When a neutral Se vacancy (site 1 of 5) in ZrPt3Se5Te3 [P3m1] (36-atom cell, from the pure elements) is calculated with BEEF-vdW (remark: doubtful: it includes the strain energy of another functional's geometry), the formation enthalpy is 1.45 eV. When a (100) slab of HfZrN2O [I4mm] (slab thickness = 8.0 Å) is calculated with TM (remark: doubtful: it includes the strain energy of another functional's geometry), the surface energy σ is 1.21 J/m2. When a 2D form of ScTaS4 [P2/m] (N = 2 layers) is calculated with r2SCAN+D3(BJ), the valence band maximum below the vacuum level is 6.37 eV. When neutral V_S (3-fold site) in Sr2SiS4 [Ama2] (28 atoms per supercell) is calculated with r2SCAN0, the computed largest gap near EF is 4.022 eV and the computed HOMO-LUMO gap is 4.022 eV. Measurements on Sr2SiS4 (P21/m) find an optical gap of 4.35 eV (roughly, the onset of absorption, at an unstated temperature, by diffuse reflectance, on a powder). We ran mTASK on a (110) thin film of BeGeN2 (slab thickness of about 7 Å, indexed in the ordered cell, Be atoms nearest the surface replaced with Cd) and found that its computed VBM–CBM gap is 1.35 eV. When a neutral Cd interstitial in Mg2CdZn5O8 [R3m] (48-atom cell, from the pure elements) is calculated with PET-OMat-S (machine-learned potential), the formation enthalpy is 3.39 eV. When La2Pd2PAsO2 [P4mm] is calculated with HSE06, the mean density of states in a window of roughly ±0.4 eV centred on EF is 0.268 states/eV per atom. We ran rev-vdW-DF2 on neutral B_i in CaCu2Ge [P6_3/mmc] (32 atoms per supercell) and found that its mean density of states in a window of roughly ±0.4 eV centred on EF is 0.360 states/eV per atom. We ran MACE-MPA-0 (machine-learned potential) on Ag8InGa2 [Cm] and found that its bulk modulus is 72 GPa. When ordered Na0.125Li0.875O [Imm2] is calculated with HSE06, the enthalpy of mixing ΔH_mix from the P42/mnm end members LiO and NaO is 16.84 meV atom⁻¹. When CoAsP [P2_1/c] is calculated with PBEsol, the strong-absorption onset (α = 10 μm⁻¹) is 0.997 eV, the power reflection coefficient at 589 nm is 52.84 %, the n(193 nm) is 1.384 and the optical constant k at λ = 193 nm is 2.633. We ran PBEsol on a neutral As vacancy (next to 2 Al and 2 In) in InGa2AlAs4 [Pmm2] (32-atom cell, from the pure elements) and found that its formation enthalpy is 2.69 eV. We ran PET-OMat-S (machine-learned potential) on FePt3Ni3 [R3m] and found that its minimum optical phonon frequency ω_min at the Γ point (imaginary modes negative) is 40.11 cm^-1. We ran HSE06 on SrAg2S2 [P-3m1] and found that its computed largest gap near EF is 1.833 eV and its computed HOMO-LUMO gap is 1.833 eV. When a (111) slab of Zr3Sn [Pm-3m] (slab thickness = 12.7 Å) is calculated with HSE06 (remark: doubtful: it includes the strain energy of another functional's geometry), the surface energy σ is 1.51 J/m2. We ran r2SCAN on a (001) slab of Sr3Au2Ge2 [C2/m] (slab thickness = 7.2 Å) and found that its average nearest-neighbour interatomic distance is 2.809 angstrom, its film thickness measured between the outermost atomic centers is 5.428 angstrom and its smallest interatomic separation is 2.440 angstrom.